Measurements on IrSi (Pnma) find a work function of 5.08 eV (photoemission in UHV).
Task: estimate the DFT-PBE result for the (001) face of MnP-type IrSi in Pnma (6.3 Å thick).
Answer: vacuum work function 4.83 eV

Q: What does WC give for the (11-20) face of WSiC₂ in R3m (7.7 Å thick)?
A: The vacuum work function is 4.55 eV.

Q: What does rev-vdW-DF2 give for a sheet of TaWS4 in Cm (1 layer)?
A: The vacuum work function is 5.92 eV.

Experiment gives Cd (hcp, P63/mmc) a work function of 4.08 eV.
Task: estimate the PW91 result for the (111) surface of Cd in Fm-3m (12.6 Å film).
Answer: vacuum work function 4.08 eV

As measured, NbN (phase not stated) has a work function of 3.92 eV.
Task: estimate the DFT-PBEsol result for the (11-20) face of WC-type NbN (13.2 Å thick).
Answer: vacuum work function 4.14 eV

Q: What does DFT-PBE give for the (100) face of Nb₃V in Pmma (8.0 Å thick)?
A: The vacuum work function is 3.73 eV.

Q: What does DFT-PBE give for the (11-20) face of TaSiC₂ in P3m1 (8.0 Å thick)?
A: The vacuum work function is 4.08 eV.

Task: estimate the DFT-PBEsol result for the (11-20) face of hexagonal MoP (8.0 Å thick).
Answer: vacuum work function 4.59 eV

Task: estimate the DFT-PBE result for the (001) face of Mn₂SiGe in P2₁ (4.6 Å thick).
Answer: vacuum work function 4.36 eV

Task: estimate the DFT-PBEsol result for the (100) face of IrGa₃ in P4₂/mnm (16.2 Å thick).
Answer: vacuum work function 4.79 eV

Task: estimate the DFT-PBEsol result for the (010) face of Lu₃Pt₂NiBi₃ in Imm2 (13.7 Å thick).
Answer: vacuum work function 3.70 eV

Task: estimate the DFT-PBEsol result for the (11-20) surface of InBPAs in P3m1 (5.6 Å film).
Answer: vacuum work function 4.96 eV

Task: estimate the DFT-PBE result for a (001) slab of FeSb₂ (~8 Å thick, outermost Fe replaced by Ni).
Answer: vacuum work function 4.41 eV

Q: What does DFT-PBEsol give for the (0001) face of Nb₂WMo₂ in R-3m (13.8 Å thick)?
A: The vacuum work function is 3.95 eV.

Task: estimate the DFT-PBE result for a (10-10) slab of Ru (~9 Å thick, outermost Ru replaced by Co).
Answer: vacuum work function 4.80 eV

Q: What does DFT-r2SCAN give for the (010) face of FeTeS in Pmn2₁ (14.6 Å thick) (remark: doubtful)?
A: The vacuum work function is 5.10 eV.

Q: What does vdW-DF give for the (100) face of TaVP₂ in Imm2 (6.5 Å thick)?
A: The vacuum work function is 4.65 eV.

Q: What does r2SCAN+D3(BJ)-ATM give for the (100) face of K₅Ba₂Sb₃ in I4/mmm (8.7 Å thick)?
A: The vacuum work function is 2.43 eV.

Q: What does DFT-PBEsol give for a (010) slab of TiIrSi₂ (about 9 Å thick, orientation given in the ordered crystal's axes, with aluminum in place of the outermost silicon)?
A: The vacuum work function is 4.35 eV.

Q: What does DFT-PBE give for the (100) face of MoRuGe₂ in P2₁ (14.7 Å thick)?
A: The vacuum work function is 4.37 eV.

Experiment gives FeB (Pnma) a work function of 3.6 eV.
Q: What does DFT-PBEsol give for the (010) face of B27 FeB (8.8 Å thick)?
A: The vacuum work function is 4.95 eV.

As measured, MoC (phase not stated) has a work function of 3.8 eV.
Task: estimate the rVV10 result for the (10-10) face of MoC in P6₃/mmc (12.6 Å thick).
Answer: vacuum work function 4.71 eV

Q: What does AM05 give for the (010) face of PbSi₂Ge₃ in Imm2 (18.4 Å thick)?
A: The vacuum work function is 4.53 eV.

Q: What does DFT-r2SCAN give for a two-dimensional structure of SnTe₅?
A: The vacuum work function is 5.01 eV.

Task: estimate the DFT (LDA) result for a (100) film of Pt2GeSi (about 8 Å thick ({110} on the underlying tetragonal axes), with Ti for the outermost Ge).
Answer: vacuum work function 4.70 eV

As measured, CuO (tenorite, C2/c) has a work function of 5.3 eV.
Q: What does PBE+D3(BJ) give for the (101) face of CuO in P4₂/mmc (7.6 Å thick)?
A: The vacuum work function is 4.93 eV.

Q: What does DFT-r2SCAN give for the (11-20) face of Zr₄C₃N in R-3m (5.0 Å thick)?
A: The vacuum work function is 3.34 eV.

Task: estimate the DFT-r2SCAN result for the (001) face of Ta₃GeSi₅ in C2 (6.6 Å thick).
Answer: vacuum work function 4.25 eV

Experimentally, SnSe (Pnma) has a work function of 3.9 eV.
Q: What does DFT-PBE give for the (110) face of NaCl-type SnSe (6.3 Å thick)?
A: The vacuum work function is 4.06 eV.

When the (110) surface of K (Im-3m) is measured, the work function is 2.39 eV (single crystal, (110) face).
Task: estimate the DFT-PBEsol result for the (110) face of body-centered cubic K (14.9 Å thick).
Answer: vacuum work function 2.40 eV

Task: estimate the DFT (LDA) result for the (010) face of TiTaAl₄ in Amm2 (3.9 Å thick).
Answer: vacuum work function 4.39 eV

Task: estimate the DFT-r2SCAN result for the (110) face of TiNbCu₂ in P4mm (4.4 Å thick).
Answer: vacuum work function 4.21 eV